C6H15F4NS (P-1): theory against experiment

Volume
- calculated, r²SCAN+rVV10: 8.13 Å³/atom
- lab: 8.81 Å³/atom (153 K, diffraction)